C8H9N3O2S2 (P-1): theory against experiment

### Volume
| source | value | notes |
|---|---|---|
| rVV10 | 10.04 Å³/atom | calculated |
| BEEF-vdW | 11.28 Å³/atom | calculated |
| HSE06+D3(BJ) | 10.12 Å³/atom | calculated |
| LDA | 9.351 Å³/atom | calculated |
| r2SCAN+D3(BJ) | 9.983 Å³/atom | calculated |
| r2SCAN+rVV10 | 9.88 Å³/atom | calculated |
| lab | 10.53 Å³/atom | 293 K, diffraction |